Compound & Symmetry & Case & lab value & Theory & Atomic volume [Å³ per atom] \\
\hline
WSTe & R3m & - & - & optB88-vdW & 22.2 \\
SnZrPb2O6 & Pmm2, no. 25 & - & - & SevenNet-l3i5 (machine-learned potential) & 14.7 \\
TiNbN2 & P2/m & - & - & PET-OMat-S (machine-learned potential) & 10.3 \\
Zr2LaKO6 & I-42m, no. 121 & -1.2% biaxial strain in the (001) plane & - & SevenNet-l3i5 (machine-learned potential) & 14.1 \\
sphalerite (zinc monosulfide) & - & -0.8% uniaxial strain along [001] & unstrained ZnS (F-43m): volume = 20.51 Å³/atom (diffraction) & DFT-PBE & 20.1 \\
SnSi2O6 & C2 & -1% uniaxial strain along [001] & - & rev-vdW-DF2 & 13.7 \\
HfSnSi2O8 & Imm2, no. 44 & +0.8% biaxial strain in the (001) plane & - & DFT-r2SCAN & 10.2 \\
TiRh2CuAl8 & Cmmm & +3% uniaxial strain along [001] & - & DFT-PBE & 18.2 \\
L12 Cu3Pd & Pm-3m, no. 221 & started as Pm-3m & volume = 12.56 Å³/atom (diffraction) & DFT-PBE & 12.9 \\
In2CO & P4/mmm, no. 123 & +1% biaxial strain in the (001) plane & - & MACE-MPA-0 (machine-learned potential) & 13.9 \\
GeSiO4 & Cmmm, no. 65 & +1% uniaxial strain along [100] & - & vdW-DF-C09 & 8.9 \\
CdSnO2 & Cm, no. 8 & - & - & rev-vdW-DF2 & 15.6 \\
rock-salt lead monosulfide & - & +0.75% biaxial strain in the (001) plane & unstrained PbS (Fm-3m): volume = 25.98 Å³/atom (200 K, diffraction) & DFT-PBE & 27.3 \\
Tl4Pt & Im-3m, no. 229 & at 4 GPa & - & PET-OMAD-S (machine-learned potential) & 26.1 \\
Mg6S4SeTe & P3m1, no. 156 & - & - & DFT-PBEsol & 24.7 \\
Hf3Mo3C2N4 & P-3m1 & at 5 GPa & - & SevenNet-0 (machine-learned potential) & 11.2 \\